vdW-DF2 run on Mg2Si (No. 62), (010) surface, 4.2 Å thick finished: electron work function = 3.57 eV
HSEsol run on RhCoPt2 (R-3m), (11-20) surface, 5.4 Å film finished: density of states within about 0.2 eV of the Fermi energy = 0.393 states/eV per atom, spin polarization P close to the Fermi level = -51.26 %, maximum atom-resolved spin moment = 2.408 Bohr magnetons
BEEF-vdW run on Ag3Cu2 (No. 166), zinc-on-copper substitution (next to 3 Ag and 9 Cu), 1 of 16 replaced (remark: doubtful: it includes the strain energy of another functional's geometry) finished: ΔE_sub = -0.32 eV
r²SCAN run on ordered Mg0.25Zn0.75S (No. 215), chlorine-on-sulfur substitution, 1 of 16 replaced finished: calculated maximum bandgap in the neighbourhood of the Fermi energy = 2.792 eV, calculated HOMO-LUMO gap = 0.000 eV; vs experiment: Mg0.25Zn0.75S (alloy, P63mc): band gap = 3.95 eV (film, 300 K, optical transmission)
r2SCAN+rVV10 run on K2TiAs2 (No. 72) finished: calculated maximum bandgap in the neighbourhood of the Fermi energy = 0.552 eV, calculated HOMO-LUMO gap = 0.552 eV
HSE06 run on cubic perovskite BaMoO3 finished: density of states within about 0.4 eV of the Fermi energy = 0.319 states/eV per atom
HSE06 run on Ga2AlN3 (No. 157), neutral vacancy on the gallium sublattice (site 2 of 2), supercell size: 36 atoms finished: calculated maximum bandgap in the neighbourhood of the Fermi energy = 1.901 eV, calculated HOMO-LUMO gap = 0.728 eV, total spin magnetic moment of the cell = 3 Bohr magnetons, maximum atom-resolved spin moment = 0.513 Bohr magnetons; vs experiment: Ga2AlN3 (alloy, P63mc): band gap = 4.09 eV (film, photoluminescence peak)
HISS run on Lu5Ir2 (No. 15), (001) surface, 7.0 Å thick finished: density of states within about 0.2 eV of the Fermi energy = 0.648 states/eV per atom
r²SCAN run on NiAl5 (No. 123), (110) surface, 5.9 Å thick finished: surface energy γ = 1.32 J/m2
r²SCAN run on SrVP2O8 (No. 12), nitrogen-on-oxygen substitution (site 2 of 3), 1 of 24 replaced (remark: doubtful: the cell isn't fully relaxed) finished: ΔE_sub = 5.32 eV
PBEsol run on BaLaZn2Si2 (P-3m1), (11-20) surface, 8.5 Å film finished: density of states within about 0.2 eV of the Fermi energy = 0.578 states/eV per atom
HSE06 run on ordered PbS0.6Se0.4 (No. 12), nitrogen-on-sulfur substitution (site 1 of 2), 1 of 9 replaced finished: calculated maximum bandgap in the neighbourhood of the Fermi energy = 0.737 eV, calculated HOMO-LUMO gap = 0.000 eV